Simulation summary

Compound, Space group, System, Method, Result, measured
AgAlTe2, I-42d, -, HSE06+D3, B (HSE06) 54 GPa; shear modulus (HSE06) 17 GPa; Young's modulus calculated with HSE06 47 GPa; Debye velocity 1.984 km/s; minimum shear modulus 9.9 GPa, -
Ti2SnO6, Pbcn, -, r2SCAN+U+rVV10, enthalpy of formation -2.9 eV atom⁻¹, -
Y2Cl3, C2/m, -, HSE06, calculated Eg (direct) 1.34 eV; calculated SOC-corrected band gap 1.22 eV, "optical gap 1.14 eV (at room temperature, from optical reflectance, on a pressed powder)"
(10-11) CrN2 surface, P63/mmc, treated as non-magnetic, r²SCAN, work function Φ 4.4 eV, -
Fe17O18, P-1, -, HSE06, enthalpy of formation -1.5 eV atom⁻¹, -
Li2ZrTeO6, R3, -, HSE06, enthalpy of formation -2.2 eV atom⁻¹, -
FeTiSbO6, P42nm, -, spin-polarised G0W0@r2SCAN (with r2SCAN+U's spin-orbit coupling added), "CBM spin splitting (G0W0+SOC, r²SCAN starting point) 0.00 eV; spin–orbit-corrected G₀W₀(r²SCAN) bandgap 3.26 eV; position of the lowest empty d state relative to the CBM from r²SCAN-based G₀W₀ with spin-orbit coupling 0.00 eV", -
Tb2NiGa4Ge2, I4/mmm, -, r²SCAN, shear modulus G 55.1 GPa; modulus of elasticity 137 GPa, -